Simulation summary

Within HSE06, Hf3ZrS6Se2 [Pm] is found to have a calculated Eg (direct) of 1.410 eV. Within PBE, Ge1 Ni1 Si2 Tb3 [Pnma, no. 62] is found to have a ΔEf of -0.79 eV/atom. Within PBEsol, cotunnite-type lead fluoride is found to have a cell volume per atom of 15.7 A^3/atom. In experiments on it, the volume is 15.91 Å³/atom (diffraction). Within PBEsol, ordered W0.75Mo0.25O3 [P4, no. 75] is found to have a ΔEf of -2.16 eV/atom. Within SCAN, SnGe7 [P3m1] is found to have a cell volume per atom of 24.4 A^3/atom. ordered RbCuCl1.5Br1.5 [Cm, no. 8] (-1% uniaxial strain parallel to [100]) was studied in CHGNet 0.3.0 (machine-learned potential), where its cell volume per atom equals 27.9 A^3/atom. Within r2SCAN+rVV10, Ge2OF2 [C2/m] (-1.5% biaxial strain in the (001) plane) is found to have a cell volume per atom of 15.1 A^3/atom. AlB2-type lutetium diboride was studied in PBE, where its DOS within ~0.2 eV of EF equals 0.285 states/eV per atom and its avg. Fermi velocity vF equals 6.956 10⁵ m/s. Within PET-OMat-S (machine-learned potential), ordered HgSe0.5Te0.5 [R3m, no. 160] is found to have a bulk modulus of 36 GPa. Within PBEsol, a sheet of CrPCl (+3% uniaxial strain in its plane, at right angles to a shortest lattice vector, other dimensions held) (remark: doubtful) is found to have an E_vac − E_VBM of 6.12 eV. Within PBE, ordered Cd0.5Zn0.5Se0.5Te0.5 [Pmm2, no. 25] ((100) in-plane biaxial strain of -0.8%) is found to have a lattice constant a of 4.369 Å, a unit-cell parameter b of 4.353 Å, a c of 6.168 Å, a density of 5.442 g/cm^3, an average nearest-neighbor distance ⟨dNN⟩ of 2.605 Å and a smallest first-neighbour distance of zinc of 2.544 Å. A 2D slab of I6 Pb1 Sn1 (biaxial in-plane strain ε = +1.2%) was studied in PBEsol, where its directional harmonic mean hole mass ⟨1/mh*⟩⁻¹ equals 1.393 m0, its energy difference ΔE with respect to the unstrained lattice equals 0.623 meV per atom and its average in-plane stress (tensile positive) equals 0.137 N/m. Al1 Bi1 Fe2 O6 [R3, no. 146] ((0001) in-plane biaxial strain of -2.4%) was studied in revPBE, where its directional harmonic mean hole mass ⟨1/mh*⟩⁻¹ equals 1.742 m0 and its maximum site-projected spin moment equals 3.814 μ_B. A 2D slab of tungsten ditelluride was studied in rev-vdW-DF2, where its E_vac − E_VBM equals 4.09 eV. GdFe4As12 [Im-3] was studied in PBE+U, where its lattice constant a equals 8.342 Å. As measured, it has a = 8.302 Å (filled skutterudite, polycrystal, powder X-ray diffraction). Within HSEsol, 2H-copper gallium oxide (+3% equibiaxial strain in (0001), other strain components zero) is found to have a calculated Eg (direct) of 3.129 eV. Experiment gives unstrained CuGaO2 (Pna21) a band gap of 1.47 eV (powder, diffuse reflectance absorption edge).